PBEsol predicts that Sr2As5P in Cm has a volume of 23.9 Å³/atom.

HSE06 predicts that Ru6GaGe in P-6m2 has a volume of 13.5 Å³/atom.

PBEsol gives Pt5Ge in #12 a volume of 15.1 Å³/atom.

HSE06 predicts that Tl3Sb2AsTe6 in C2/m has a volume of 32.8 Å³/atom.

r²SCAN predicts that Hf3VAl2C2 in P3m1 has a volume of 15.3 Å³/atom.

MACE-MPA-0 (machine-learned potential) gives SrMg2Au4Al in R-3m a volume of 21.3 Å³/atom.

PBEsol gives AgAu7CuSn2 in #8 a volume of 18.2 Å³/atom.

In the lab, LaInO3 (Pnma) shows a volume of 13.97 Å³/atom (295 K, diffraction). HSE06 predicts that perovskite LaInO3 has a volume of 14.0 Å³/atom.

HSE06 gives Ag2CdSiS2Se2 in #42 a volume of 24.2 Å³/atom.

HSE06 gives Ca2LaInSeS3 in Pm a volume of 26.3 Å³/atom.

PBEsol gives CaInF6 in #225 a volume of 20.0 Å³/atom.

In experiments on U2SbN2 (I4/mmm), the volume is 18.67 Å³/atom (diffraction). SOGGA gives U2SbN2 in #139 a volume of 17.3 Å³/atom.